First-principles data

Compound; Symmetry; Method; Cell volume per atom [Å³/atom]; lab value
CNOZr3; Imm2; PBE; 12.5; -
zircon-type lutetium orthoarsenate; -; r²SCAN+rVV10; 12.5; volume 12.53 Å³/atom (diffraction)
As4Li3NaSr4; P6_3mc; r²SCAN+rVV10; 24.1; -
C4ReSc3; Immm; r²SCAN+rVV10; 11.6; -
Li2MnNi2O5; C2/m; r²SCAN+U; 8.7; -
Ba2IN; R-3m; r²SCAN+rVV10; 31.3; -
PbS2Sn; P4/mmm; r²SCAN+rVV10; 25.2; -
F5Hg3RhSe2; C2/m; r²SCAN+D4; 18.5; -
CaCsO4Ta; I-4; r2SCAN; 25.7; -
F5Hg2OTa; P-1; r²SCAN+D4; 17.0; -
Mn2ZnGa; I4/mmm; r2SCAN; 14.0; -
lead dibromide (PbBr2); P-3m1; rev-vdW-DF2; 35.4; PbBr2 (Pnma): volume 30.32 Å³/atom (diffraction)
AlHSiSr; P3m1; r2SCAN; 19.1; -
BCaSi; P6_3/mmc; r2SCAN; 15.9; -
Al2Ge2Sr; P-3m1; r2SCAN; 23.1; -
ClFMoO; Immm; r²SCAN+rVV10; 16.7; -
InLi2Sb; Fm-3m; r²SCAN+rVV10; 20.7; -
In4MgPt4; R-3m; PBE; 19.2; -
CdGe2O6Zn; R3; r2SCAN; 10.6; -
strontium bromoiodide (SrIBr); Pnma; r²SCAN+rVV10; 33.0; -
zirconium fluoride (ZrF4); C2/c; r2SCAN; 12.3; ZrF4 (P42/m): volume 12.04 Å³/atom (293 K, diffraction)
potassium aluminium hydride (KAlH4); P3; r2SCAN; 17.4; KAlH4 (I41/a): volume 15.62 Å³/atom (diffraction)
tin(IV) dichloride difluoride (SnCl2F2); P2/c; rev-vdW-DF2; 22.8; -
BiO2Tl; P2; HSE06; 22.9; -
CoMnNiZr; F-43m; r2SCAN; 14.5; -
INbO2; Ama2; vdW-DF-cx; 19.1; -
SrCaPt; Pnma; PBEsol; 27.4; -
MgN2Ni6Zn; Fm-3m; r2SCAN; 10.6; -
sodium bisulfide (NaHS); P2_1/m; rev-vdW-DF2; 16.9; -
Hg2(HF2)F·2H2O; Cmmm; r²SCAN+D4; 14.5; -
Al2BeS4; I-42m; r2SCAN; 19.2; -
Gd2SnS2I4; P-3m1; r²SCAN+rVV10; 35.0; -